{"compound": "Na3BiSb2Te6", "space_group": "C2/m, no. 12", "method": "TASK", "CBM effective mass [m₀]": 0.20}
{"compound": "Sr3Se2Te", "space_group": "P-3m1, no. 164", "method": "DFT-LDA", "remark": "without LO-TO splitting", "maximum zone-center phonon frequency (no LO-TO splitting) [cm⁻¹]": 180}
{"compound": "HfIrCo4", "space_group": "F-43m, no. 216", "method": "vdW-DF-cx", "net magnetization [μ_B/atom]": 0.98}
{"compound": "Zr2AgCd", "space_group": "P4/mmm", "method": "rev-vdW-DF2", "remark": "without LO-TO splitting", "maximum zone-center phonon frequency (no LO-TO splitting) [cm⁻¹]": 173}
{"compound": "CdPbF6", "space_group": "R-3", "method": "DD-RSH-CAM", "calculated direct band gap [eV]": 7.539}
{"compound": "ordered CdSe0.6Te0.4", "space_group": "Imm2, no. 44", "system": "(010) plane strained biaxially by +1.6%", "method": "HSE06 hybrid DFT", "calculated Eg [eV]": 1.28, "observed": "CdSe0.6Te0.4 (hexagonal, P63mc): band gap 1.55 eV (film, optical absorption)"}
{"compound": "Cu2ZnGeTe4", "space_group": "I-42m", "method": "HISS", "average volume per atom [A^3/atom]": 27.1}
{"compound": "BaPdTe", "space_group": "I4_1md, no. 109", "method": "r2SCAN meta-GGA", "harmonic mean of the directional hole effective masses [m₀]": 0.258}
{"compound": "Cd7Se5Te2", "space_group": "R3m, no. 160", "method": "DFT (PBEsol)", "remark": "doubtful", "c-axis phonon thermal conductivity κph at T = 300 K [W/m·K]": 3.990}
{"compound": "CsRbS", "space_group": "P4_2/mmc, no. 131", "method": "PET-OMAD-S (machine-learned potential)", "K0 [GPa]": 18}
{"compound": "AcAgOTe", "space_group": "P4/nmm", "method": "MS2", "CBM effective mass [m₀]": 0.19}
{"compound": "Sr2AgZn", "space_group": "Amm2, no. 38", "method": "r2SCAN meta-GGA", "unit-cell parameter a [Å]": 4.579, "unit-cell edge length b [Å]": 4.613, "unit-cell edge length c [Å]": 11.99, "density [g cm⁻³]": 4.569, "average nearest-neighbor distance [Å]": 3.035}